Simulation summary

formula & symmetry & case & theory & result & lab value \\
\hline
V2MoO6 & P-31m & - & DFT-HSE06 & maximum spin magnetic moment on a single atom 1.580 μB & - \\
Ni9ZnSb2 & P4/mmm, No. 123 & - & DFT-r2SCAN & polycrystalline transverse sound velocity 2.982 km s⁻¹; θD^el 432.8 K & - \\
LaPtSbO6 & P-31c, No. 163 & - & DFT-HSE06 & theoretical bandgap energy 4.2 eV & - \\
InAlSe3 & Cmc2_1, No. 36 & +1.5% biaxial strain parallel to (010) & PET-OMAD-S+D3(BJ) (machine-learned potential) & strain-induced change in total energy 3.558 meV per atom; ⟨σ∥⟩ (tension positive) 1.555 GPa & - \\
Mg2Sc2Mn & I4/mmm & - & PET-OMat-S (machine-learned potential) & elastic stiffness c44 43.20 GPa; Poisson's ratio from the Hill-averaged bulk and shear moduli 0.263; longitudinal sound speed in the polycrystalline material 5.167 km s⁻¹; polycrystalline transverse sound velocity 2.930 km s⁻¹; θD^el 354.3 K & - \\
Mo2IrCo5 & Amm2, No. 38 & [010], [100] shear strain component = +1.5% & DFT-r2SCAN & reflectivity R(λ = 589 nm) 67.82 %; optical constant n at 589 nm 5.639; optical constant k at λ = 589 nm 5.100; optical constant n at 193 nm 0.958; optical constant k at λ = 193 nm 2.422 & - \\
FrKLuAgCl6 & F-43m, No. 216 & - & DFT-PBEsol & V/N 29 A^3/atom & - \\
BaTiP2 & R-3m & on the lattice of BaHfP2 & SCAN+rVV10 & theoretical bandgap energy 0.0 eV & - \\
Zr2NiGeSi & C2/m & +2.4% biaxial strain in the (001) plane, other dimensions held & r²SCAN+rVV10 & theoretical bandgap energy 0.0 eV & - \\
Ag3P11 & Cm, No. 8 & pressure: 3 GPa & DFT-PBEsol & V/N 19 A^3/atom & Ag3P11 (Cm) at ambient pressure: volume = 20.31 Å³/atom (diffraction) \\
Mn3IrRhTe8 & Cm, No. 8 & pressure: 4 GPa & DFT-PBEsol & V/N 21 A^3/atom & - \\
C6H16O14 & P-1, No. 2 & - & HSE06+D3(BJ) & CBM effective mass 0.67 mₑ & - \\